Q: What does MACE-MPA-0 (machine-learned potential) give for Zr2ZnN (space group Cmcm)?
A: The V/N is 16 Å^3/atom.

Q: What does HSE06 give for a (0001)-cut slab of MgFe6Ge4 (around 13 Å in thickness, indices relative to the ordered structure's axes) (remark: doubtful)?
A: The work function φ is 4.8 eV.

Task: estimate the SevenNet-0 (machine-learned potential) result for HfAg5 (space group P4/mmm).
Answer: shear modulus (VRH average) 14.30 GPa, Young's modulus (Voigt–Reuss–Hill average) 40.74 GPa, elastic stiffness coefficient c11 98.89 GPa, elastic stiffness coefficient c12 80.26 GPa, elastic stiffness coefficient c13 88.87 GPa and elastic stiffness coefficient c33 106.4 GPa

Q: What does PBEsol+SOC give for a (001)-cut slab of TaNb2 (thickness ≈ 10 Å, Hf substituted for the outermost Nb) (remark: doubtful)?
A: The DOS within ~0.2 eV of EF is 1.225 states/eV per atom.

Q: What does PBEsol give for the americium(III) oxychloride (101) surface (space group P4/nmm) (13.6 Å thick)?
A: The magnetic moment per atom is 2.0 μB/atom.

Q: What does optB88-vdW give for a neutral C interstitial in Ti2WTa2C5 (space group R3m) (40-atom cell, from the pure elements) (remark: doubtful: it includes the strain energy of another functional's geometry)?
A: The defect formation energy is 5.5 eV.

Q: What does PBEsol give for Cs4RuO4 (space group C2/m)?
A: The magnetic moment per atom is 0.2 μB/atom.

Task: estimate the r2SCAN+rVV10 result for Pt2Cu3 (space group C2/m).
Answer: DOS within ~0.4 eV of EF 0.569 states/eV per atom

Q: What does r2SCAN-L give for a neutral oxygen interstitial in TaMo3Se4Te4 (space group Cm) (24 atoms per supercell)?
A: The DOS within ~0.4 eV of EF is 0.287 states/eV per atom.

Q: What does PBEsol give for a neutral indium antisite on the palladium site (site 1 of 6) in Pd15AuIn4 (space group P4/mmm) (40 atoms per supercell) (remark: doubtful)?
A: The DOS within ~0.4 eV of EF is 0.724 states/eV per atom.

Q: What does PET-OMAD-S (machine-learned potential) give for Y2Ru4BCP2 (space group C2/m)?
A: The transverse wave speed cT in a polycrystalline solid is 3.138 km/s and the elastic Debye temperature θD is 430.0 K.

Q: What does LDA give for chromium-site gold in C11b Cr2Al (space group I4/mmm) (on 1 of 18 sublattice sites)?
A: The DOS within ~0.4 eV of EF is 0.742 states/eV per atom.

Task: estimate the WC result for a neutral Ti vacancy in Zr2TiSiO8 (space group Cmm2) (48-atom cell, from the pure elements) (remark: doubtful: it includes the strain energy of another functional's geometry).
Answer: defect formation energy 14.9 eV

Task: estimate the r2SCAN result for gold-site palladium in TiAu2 (space group I4/mmm) (on 1 of 18 sublattice sites).
Answer: substitutional energy -0.5 eV

Q: What does HSE06 give for zinc-site cobalt in kesterite-type copper zinc tin sulphide (on 1 of 4 sublattice sites) (remark: doubtful: it includes the strain energy of another functional's geometry)?
A: The substitutional energy is 0.0 eV.

Task: estimate the r2SCAN+SOC result for the ZrPo (10-10) surface (space group P63/mmc) (13.0 Å thick).
Answer: DOS within ~0.2 eV of EF 0.332 states/eV per atom

Q: What does r2SCAN give for Sc3Ge2 (space group R-3)?
A: The DOS within ~0.4 eV of EF is 0.642 states/eV per atom.

Task: estimate the GW (G0W0 from r2SCAN) result for SrCaGa4O8 (space group Imm2).
Answer: theoretical width of the largest electronic gap close to EF 5.221 eV and theoretical energy gap between occupied and unoccupied states 5.221 eV

Task: estimate the HSE06 result for Al5PAs2Sb2 (space group R3m).
Answer: theoretical width of the largest electronic gap close to EF 1.241 eV and theoretical energy gap between occupied and unoccupied states 1.241 eV

Q: What does AM05 give for the (100) surface of YZrAs (space group P4/nmm) (4.1 Å film) (remark: doubtful: it includes the strain energy of another functional's geometry)?
A: The surface energy γ is 1.6 J m⁻².

Task: estimate the vdW-DF-cx result for a neutral antimony antisite on the bromine site in CsSrSbBr6 (space group P312) (27-atom supercell, referenced to the pure elements) (remark: doubtful: it includes the strain energy of another functional's geometry).
Answer: defect formation energy 3.9 eV

Q: What does PBEsol give for a neutral Au vacancy in Ca3LaAu4 (space group Im-3m) (32-atom cell, from the pure elements)?
A: The defect formation energy is 1.5 eV.

Task: estimate the r2SCAN result for indium-site lead in Nb4InGaB2 (space group P-6m2) (on 1 of 4 sublattice sites).
Answer: DOS within ~0.4 eV of EF 0.325 states/eV per atom

Q: What does HSE06 give for the Mn2FeAs (110) surface (space group F-43m) (6.0 Å thick)?
A: The DOS within ~0.2 eV of EF is 0.253 states/eV per atom, the DOS spin polarization near EF is 12.20 % and the largest single-site spin moment (m_max) is 3.935 μ_B.

Q: What does PBEsol give for a neutral vanadium antisite on the palladium site in VPt2Pd (space group P4/mmm) (32 atoms per supercell)?
A: The DOS within ~0.4 eV of EF is 1.055 states/eV per atom, the DOS spin polarization near EF is 53.71 %, the M_tot per cell is 10.13 μ_B and the largest single-site spin moment (m_max) is 1.465 μ_B.

Q: What does HSE06 give for BaTiO3 (space group C2/c)?
A: The V/N is 18 Å^3/atom.
Experimentally, BaTiO3 (R3m) has a volume of 12.84 Å³/atom (diffraction).

Task: estimate the PET-OMat-S (machine-learned potential) result for the (110) surface of Ti3Ru (space group Fm-3m) (4.4 Å film).
Answer: surface energy γ 1.7 J m⁻²

Task: estimate the r2SCAN+rVV10 result for TaSe3 (space group P21/m).
Answer: unit-cell parameter a 9.903 Å, lattice parameter b 3.507 Å and c-axis length 10.51 Å
Experiment gives it a = 9.834, c = 10.421 Å (single crystal, 295 K, single-crystal X-ray diffraction, on the paper's own axes).

Task: estimate the HSE06 result for Mg2TaN3 (space group C2/c).
Answer: theoretical bandgap 2.7 eV

Q: What does r2SCAN give for FrAg2CuTe2 (space group C2/m)?
A: The V/N is 39 Å^3/atom.

Task: estimate the r2SCAN+rVV10 result for a neutral Te vacancy (site 2 of 3) in W2V2S5Te3 (space group P3m1) (36-atom cell).
Answer: DOS within ~0.4 eV of EF 0.291 states/eV per atom, DOS spin polarization near EF 9.36 %, M_tot per cell 6.022 μ_B and largest single-site spin moment (m_max) 1.216 μ_B

Q: What does HSE06 give for a neutral Ag interstitial in Rb2PdAgF6 (space group I4/mmm) (30-atom cell) (remark: doubtful: the run may have ended in a false, metastable or unconverged electronic or spin state)?
A: The DOS within ~0.4 eV of EF is 0.120 states/eV per atom.